DFT results

Mg2AsCl [R3m]
functional: PET-OMat-S+D3(BJ) (machine-learned potential)
volume: 25.3 Å3/atom

Al2CS [No. 166], ε_[1-100] = +0.5%, uniaxial
functional: SevenNet-l3i5 (machine-learned potential)
volume: 12.6 Å3/atom

Al5BN6 [No. 156]
functional: LDA
volume: 9.6 Å3/atom

PbSrZrSnO6 [No. 123]
functional: PBEsol
volume: 13.8 Å3/atom

Nb6CoCu [Pm-3], +0.8% uniaxial strain along [001]
functional: r2SCAN
volume: 16.4 Å3/atom

Tl8TeS3Se4 [No. 156]
functional: LDA
volume: 29.8 Å3/atom

In3BP2As2 [No. 6]
functional: PET-OMat-S (machine-learned potential)
volume: 23.7 Å3/atom

CoPdCu [No. 164], biaxially strained by +0.75% in the (0001) plane
functional: PBEsol
volume: 12.5 Å3/atom

Ge3N2P2 [No. 6], biaxially strained by +1% in the (001) plane
functional: SevenNet-0 (machine-learned potential)
volume: 16.8 Å3/atom

ZnSiN2 [No. 160], biaxially strained by -1.6% in the (0001) plane
functional: PET-MAD-S 1.6 (machine-learned potential)
volume: 10.2 Å3/atom

CoNiO2 [No. 166], biaxially strained by -2.4% in the (0001) plane
functional: rigid-ion Morse (force field)
volume: 9.1 Å3/atom

PdNiGe2 [P21/m], +0.5% biaxial strain in the (001) plane
functional: PET-MAD-S 1.6 (machine-learned potential)
volume: 14.8 Å3/atom

CdZnW2O8 [No. 3], ε_[001] = +1.6%, uniaxial
functional: PBE
volume: 12.4 Å3/atom

CaMgRb2F6 [No. 225]
functional: PBE
volume: 16.0 Å3/atom

face-centered cubic Au
functional: PBEsol
volume: 17.0 Å3/atom
experiment: volume 16.88 Å³/atom (293 K, diffraction)

Ba2N [No. 166]
functional: PET-MAD-S 1.6 (machine-learned potential)
volume: 34.1 Å3/atom
experiment: volume 35.03 Å³/atom (293 K, diffraction)

Mo9PtNiCu [No. 99], biaxially strained by +2.4% in the (001) plane
functional: MACE-MPA-0 (machine-learned potential)
volume: 15.0 Å3/atom

GaAl5As6 [Pmm2], +3% biaxial strain in the (001) plane
functional: PBE
volume: 24.3 Å3/atom

Ta3WS8 [Imm2], -1.2% biaxial strain in the (010) plane
functional: PBE+D3(BJ)
volume: 17.7 Å3/atom

rhombohedral Bi [R-3m]
functional: r2SCAN
volume: 36.7 Å3/atom
experiment: volume 35.38 Å³/atom (diffraction)

TaNbRe2 [No. 12]
functional: SevenNet-0 (machine-learned potential)
volume: 16.5 Å3/atom

hexagonal La2O3 [No. 164], biaxially strained by +1.5% in the (0001) plane
functional: PBEsol
volume: 16.1 Å3/atom
experiment: unstrained La2O3 (Ia-3): volume 18.62 Å³/atom (diffraction)

AlB4N5 [No. 160], biaxially strained by +2% in the (10-10) plane
functional: GFN1-xTB (tight binding)
volume: 7.2 Å3/atom

Ga3Al2P4As [No. 8], ε_[001] = +2%, uniaxial
functional: PBEsol
volume: 21.0 Å3/atom